Computed values

1. silver sulphide [Cmcm]: r²SCANh theoretical minimum direct energy gap 2.19 eV, ρ 6.66 g/cm3 [experiment: Ag2S (P21/c): band gap 1.06 eV; Ag2S (beta): density 7.32 g/cm³ (298 K)]
2. rhombohedral lanthanum gallate [R-3c]: DFT (PBE) magnetic moment 0.00 μ_B/atom
3. BeP2 [I41/amd]: DFT (PBE) magnetic moment 0.00 μ_B/atom
4. lithium perchlorate [F-43m]: DFT (PBE) mean atomic volume 20.2 Å3/atom [experiment: LiClO4 (Pnma): volume 11.91 Å³/atom (173 K, diffraction)]
5. Sc2Ni3As [P63/mmc]: r2SCAN meta-GGA formation enthalpy -0.71 eV atom⁻¹
6. ScHf₃N₅ [Cm]: an optimally tuned hybrid with spin-orbit coupling theoretical energy band gap 1.72 eV
7. Mg3Zr5Rh2Cd2 [F-43m]: r2SCAN meta-GGA ρ 6.28 g/cm3, decomposition energy ΔE_d (compound minus competing phases) -12 meV atom⁻¹, cohesive energy per atom 4.25 eV atom⁻¹, density of states at the Fermi level 0.59 per eV per atom
8. Ca₄Mn₃O₇ [R3]: r²SCAN+U decomposition energy ΔE_d (compound minus competing phases) 22 meV atom⁻¹
9. LaLuTa₂O₈ [C2]: HSE06 hybrid DFT theoretical minimum direct energy gap 5.83 eV
10. Zr2VRe3 [P63/mmc]: r2SCAN meta-GGA bulk modulus B 239 GPa
11. strontium magnesium disilicate [P2₁/c]: HSE06 hybrid DFT theoretical minimum direct energy gap 6.28 eV, ρ 3.71 g/cm3, decomposition energy ΔE_d (compound minus competing phases) 24 meV atom⁻¹
12. Pd₃Mo₂Cl₁₂ [P2/m]: r²SCAN+U+rVV10 magnetic moment 0.24 μ_B/atom
13. Ba₂TiVO₆ [I4mm]: r²SCAN+U maximum local magnetic moment 0.73 μB, net magnetization 0.00 T, energy by which FM order is favored over the best competing order -16 meV per magnetic atom
14. NiZrF₆ [R-3]: r²SCAN+U ρ 3.82 g/cm3, decomposition energy ΔE_d (compound minus competing phases) 19 meV atom⁻¹
15. SrHg₂ZnO₄ [I4/mcm]: HSE06 hybrid DFT theoretical minimum direct energy gap 3.44 eV
16. Be₂BO₂(BO₃) [Ima2]: HSE06 hybrid DFT theoretical energy band gap 7.05 eV
17. Zr₅GeSb₃ [P6₃/mcm], pH: 7: a Pourbaix diagram (r²SCAN, with tabulated energies of ions and oxides) ΔG_pbx (pH 7, 0 V) 2.45 eV atom⁻¹, fraction of atoms, not counting oxygen and hydrogen, that pass into solution or the gas phase at pH 7 and a potential of 0 V 0.0 %, PBR based on oxygen-containing solid products (pH 7, 0 V) 1.1
18. LaMgGa [P-62m]: r2SCAN meta-GGA mean atomic volume 25.6 Å3/atom [experiment: volume 25.56 Å³/atom (diffraction)]
19. Al3AsO6 [R-3]: r²SCAN+rVV10 formation enthalpy -2.84 eV atom⁻¹
20. MnAs₂ [I4/mcm]: r2SCAN meta-GGA maximum local magnetic moment 2.62 μB, net magnetization 0.50 T
21. Tm₄Ag₇In₅ [P-43m]: DFT (PBE) modulus of rigidity 22.2 GPa, elastic modulus 61 GPa
22. LiCoCl₄ [P2/c]: r²SCAN+rVV10 formation enthalpy -1.26 eV atom⁻¹
23. ZnMo₂O₄ [Fd-3m]: r²SCAN+U mean atomic volume 12.0 Å3/atom
24. Ca2TiGeO6 [R-3]: r2SCAN meta-GGA optical dielectric constant calculated with r2SCAN 4.67
25. Li₂ThGe₂ [P4/nmm], NSP calculation: r2SCAN meta-GGA modulus of rigidity 36 GPa, elastic modulus 92 GPa
26. Pb₂HgCrO₆ [P2₁/m]: HSE06 hybrid DFT theoretical minimum direct energy gap 2.93 eV
27. KInBr₂ [Pnma]: r²SCAN+rVV10 mean atomic volume 32.8 Å3/atom
28. TlYbI3 [R-3]: HSE06 hybrid DFT theoretical minimum direct energy gap 3.02 eV
29. rubidium hexafluoroiridate(V) [R-3m]: r2SCAN meta-GGA ρ 4.97 g/cm3, decomposition energy ΔE_d (compound minus competing phases) -61 meV atom⁻¹, cohesive energy per atom 3.79 eV atom⁻¹
30. RbNaZrF₆ [Cmcm]: HSE06 hybrid DFT theoretical energy band gap 9.04 eV
31. Li₅Fe₃F₁₂ [P1]: r²SCAN+U ρ 3.46 g/cm3, decomposition energy ΔE_d (compound minus competing phases) 28 meV atom⁻¹
32. Li3NiFe3O8 [R-3m]: r²SCAN+U theoretical minimum direct energy gap 1.21 eV